Experimentally, CuScO2 (P63/mmc) has a volume of 12.78 Å³/atom (200 K, diffraction). We ran the learned potential PET-MAD, at its own relaxed structure and not DFT's on CuScO2 [No. 13] and found that its volume by a learned potential is 12.18 Å³ per atom, its formation energy by a learned potential is -2.631 eV per atom and its energy above rivals by a learned potential is 46 meV per atom.
We ran the learned potential PET-MAD, at its own relaxed structure and not DFT's on As2O2S [No. 82] and found that its volume by a learned potential is 23.23 Å³ per atom, its formation energy by a learned potential is -0.856 eV per atom and its energy above rivals by a learned potential is 89 meV per atom.
We ran the learned potential PET-MAD, at its own relaxed structure and not DFT's on PdBr4Cl2 [No. 72] and found that its volume by a learned potential is 40.22 Å³ per atom.